Computed values

trigonal EuGaAl2As (P3m1, No. 156) by PBEsol => maximum site-projected spin moment 6.666 μ_B
NiWO4 (P2/c), (001) surface, 4.9 Å film by PBEsol+U (remark: not the ground state) => maximum site-projected spin moment 1.724 μ_B
trigonal InGa4AlSb6 (P3m1, No. 156), neutral gallium vacancy (V_Ga) (site 1 of 4), periodic cell with 36 atoms by PBE => maximum site-projected spin moment 0.069 μ_B
NiIBr (R3m) by rev-vdW-DF2 => maximum site-projected spin moment 1.268 μ_B
tetragonal ferric antimonate(110) (I41md, No. 109), t_film = 7.1 Å by PBE => maximum site-projected spin moment 2.596 μ_B
trigonal Ni2SbPS6 (P31m, No. 157) by LDA+U => maximum site-projected spin moment 0.862 μ_B
NaGe3P3 (Pmc21), neutral P vacancy (site 3 of 3), 28-atom cell by PBE (remark: doubtful: the cell, or its vacuum, may be too small for this result) => maximum site-projected spin moment 0.074 μ_B
tetragonal VTaO4(100) (I-4m2, No. 119), t_film = 7.7 Å by r2SCAN+rVV10 => maximum site-projected spin moment 1.826 μ_B
tetragonal Sr2TiVO6 (P4/mmm, No. 123) by WC (remark: doubtful: the smearing may have much effect on the result) => maximum site-projected spin moment 0.714 μ_B
monoclinic Cd2Mn3Te5 (Cm, No. 8) by r2SCAN+rVV10 (remark: not the ground state) => maximum site-projected spin moment 4.448 μ_B
layered Li2MnO3 by revPBE => maximum site-projected spin moment 2.630 μ_B; vs expt.: ordered moment 2.345 μB (for Mn, 6 K, neutron powder diffraction)
pyrochlore calcium pyroniobate, zirconium at the niobium position (Zr_Nb), 1 of 8 replaced by PBEsol => maximum site-projected spin moment 0.192 μ_B
monoclinic H4MnO2Cl2 (C2/m, No. 12) by r2SCAN (remark: not the ground state) => maximum site-projected spin moment 4.554 μ_B
GdS (Fm-3m), (110) surface, 9.8 Å film by PBE+D4+U (remark: not the ground state) => maximum site-projected spin moment 7.040 μ_B
orthorhombic calcium ruthenium trioxide(100) (Pnma, No. 62), t_film = 5.5 Å by PBEsol => maximum site-projected spin moment 0.000 μ_B
rhombohedral GeCr2SiTe6 (R3, No. 146), free-standing 2D crystal, number of layers: 1 by HSEsol => maximum site-projected spin moment 3.299 μ_B